Formula & Symmetry & Theory & Remark & Energy of formation [eV per atom] & expt. \\
\hline
TaPd3 & P63/mmc & DFT-HSE06 & doubtful: it includes the strain energy of another functional's geometry & -0.57 & TaPd3 (I4/mmm): formation enthalpy -144.4 kJ/mol, or -0.3742 eV/atom (direct synthesis calorimetry at 1473 K) \\
Sc5C & R-3m & DFT-HSE06 & - & -0.27 & - \\
Bi3S3O2 & I4/mmm, no. 139 & DFT (LDA) & doubtful: it includes the strain energy of another functional's geometry & -0.95 & - \\
ScInGaAl & Pmmm, no. 47 & RPA@r2SCAN & - & -0.38 & - \\
Ag5AuIn2 & I4/mmm, no. 139 & DFT-r2SCAN & - & -0.07 & - \\
CuPt3 & Pmmm & DFT-PBEsol & - & -0.05 & - \\
Ta2Ni3Ir & R-3m, no. 166 & DFT-PBEsol & - & -0.36 & - \\
Sc2AgZn & P4/mmm, no. 123 & AM05 & - & -0.33 & - \\
Ta2V3Ge & R-3m, no. 166 & mBEEF & - & -0.26 & - \\
TiPt2S2Se4 & P3m1, no. 156 & rVV10 & - & -0.65 & - \\
ScPd4ZnGa2 & P4/mmm & r2SCAN+D3(BJ)-ATM & - & -0.74 & - \\
CaAgP & P6_3/mmc, no. 194 & DFT-r2SCAN & - & -0.85 & - \\
AuCuSc2Te4 & I-42m, no. 121 & PET-OMAD-S+D3(BJ) (machine-learned potential) & - & -0.43 & - \\
V2CN & Amm2 & SOGGA & - & -0.61 & - \\
Li12BiSb3 & Pm-3m & DFT-PBEsol & - & -0.63 & - \\
ZrTiNSe & P-6m2 & WC & doubtful: it includes the strain energy of another functional's geometry & -1.56 & - \\
C5Bi4 & R3c & rVV10 & - & 1.41 & - \\
MoNbS2Se2 & P-6m2, no. 187 & DFT-PBEsol & doubtful: it includes the strain energy of another functional's geometry & -0.92 & - \\
YSc2InN4 & I4/mmm, no. 139 & PET-MAD-S 1.6 (machine-learned potential) & - & -1.54 & - \\
ScAlSi & Cmcm, no. 63 & r2SCAN-L & - & -0.57 & - \\
ordered In0.75Al0.25As0.75Sb0.25 & Pm, no. 6 & DFT-HSE06 & - & -0.34 & - \\
ordered Si0.75Ge0.25SSe & P1, no. 1 & DFT (LDA) & - & -0.50 & - \\
Mg2GeSiAs4 & I-4 & PET-OMat-S (machine-learned potential) & - & -0.28 & - \\
RuCuAl2 & Fm-3m, no. 225 & RPA@r2SCAN & - & -0.42 & - \\